Calculated properties

optB88-vdW gives V5ReRu4 (space group P4/mmm) a density of electronic states g(E) within roughly 0.2 eV on either side of the Fermi level of 1.529 states/eV per atom.
SevenNet-0 (machine-learned potential) gives RbPbBi (space group P63mc) a formation enthalpy of -0.3 eV atom⁻¹.
DFT (PBEsol) predicts that V8Cr (space group I4/mmm) has a density of electronic states g(E) within roughly 0.2 eV on either side of the Fermi level of 1.580 states/eV per atom, a modulus of rigidity (Hill average) of 36.80 GPa, an isotropic Young's modulus in the Voigt–Reuss–Hill (VRH) scheme of 104.2 GPa, an elastic modulus C11 of 317.8 GPa, an elastic modulus C12 of 151.2 GPa and an elastic modulus C13 of 145.5 GPa.
r2SCAN meta-GGA predicts that Li7Nb12O24 (space group P-1) has a calculated bandgap of 0.0 eV.
DFT-LDA gives La2MnO4 (space group Cmce) (keeping the La2CuO4 lattice) a density of electronic states g(E) within roughly 0.4 eV on either side of the Fermi level of 0.287 states/eV per atom, a spin polarization ratio near the Fermi energy of -48.22 % and a maximum site-projected spin moment of 3.575 μ_B.
HSEsol gives Hg2CdTe3 (space group I4/mmm) a calculated bandgap of 0.0 eV.
BEEF-vdW gives CrPt6Cu (space group P4/mmm) (P4/mmm site ordering, fraction of unlike pairs = 67%) (remark: doubtful) a net magnetic moment μ of 0.3 μ_B/atom.
DFT (PBEsol) gives RbRuS2 (space group C2/c) (3 GPa) a calculated bandgap of 0.0 eV.
MS1 gives Ba3SrTa2O9 (space group P-3m1) a formation enthalpy of -3.1 eV atom⁻¹.
TM gives BaEu2Cu6Al3 (space group C2/m) ((010) biaxial strain, ε_∥ = +3.6%, ε_⊥ = 0) a density of electronic states g(E) within roughly 0.4 eV on either side of the Fermi level of 1.551 states/eV per atom, a spin polarization ratio near the Fermi energy of 66.00 % and a maximum site-projected spin moment of 6.472 μ_B.
DFT (PBEsol) gives Fe2NiZnP (space group P4/mmm) (remark: not the ground state) an elastic modulus C44 of 1.47 GPa, a maximum site-projected spin moment of 1.956 μ_B, a modulus of rigidity (Hill average) of 31.32 GPa, an isotropic Young's modulus in the Voigt–Reuss–Hill (VRH) scheme of 86.54 GPa and a ν (Hill average) of 0.382.
r2SCAN meta-GGA gives Ti2Te (space group P63/mmc) a volume of 20 A^3/atom.
r2SCAN meta-GGA predicts that Pt2SnGeSe2 (space group P21) has a volume of 20 A^3/atom.
N12-SX gives ZnCu2GeSe4 (space group I-4) a calculated bandgap of 1.2 eV. In experiments on it, the band gap is 1.38 eV (powder, diffuse reflectance).
rev-vdW-DF2 predicts that MnSn3O8 (space group R-3m) (keeping the MnPt3O8 lattice) has a maximum site-projected spin moment of 2.785 μ_B and a median of the energy distribution of optical transitions of 5.587 eV.
vdW-DF3-opt1 gives Al3BiTe2 (space group I4/mmm) a density of electronic states g(E) within roughly 0.2 eV on either side of the Fermi level of 0.330 states/eV per atom.
DFT (PBEsol) gives In5GaAs4Sb2 (space group P3m1) a formation enthalpy of -0.1 eV atom⁻¹.
r2SCAN meta-GGA predicts that NbRu3 (space group I4/mmm) (-1.2% uniaxial deformation along [001]) has a volume of 15 A^3/atom.
GFN1-xTB (tight binding) predicts that SnSi5C2 (space group Pmm2) ([010], [100] shear strain component = +1.8%) (remark: doubtful: it relaxed to a cell whose proportions differ from the given one's by over 8%) has a density of electronic states g(E) within roughly 0.2 eV on either side of the Fermi level of 0.400 states/eV per atom, an E_strain of 1.621 meV/atom and a τ of 1.947 GPa.
DD-RSH-CAM gives GaVO4 (gallium vanadate) (space group Cmcm) (+0.75% uniaxial deformation along [100]) a calculated bandgap of 6.3 eV.
DFT (PBEsol) predicts that WCu2Al (space group P4/mmm) has a bulk elastic modulus of 191 GPa.
PET-OMat-S (machine-learned potential) gives Pt3AgNi4 (space group P2/m) (remark: without LO-TO splitting) an ω_max(Γ) of 267 cm⁻¹.
HSE06 hybrid DFT gives BaAuSn (space group Pmmm) a density of electronic states g(E) within roughly 0.2 eV on either side of the Fermi level of 0.522 states/eV per atom.
LC-ωPBE+SOC gives Pb4CdSe2Te3 (space group I4mm) a calculated bandgap of 2.8 eV.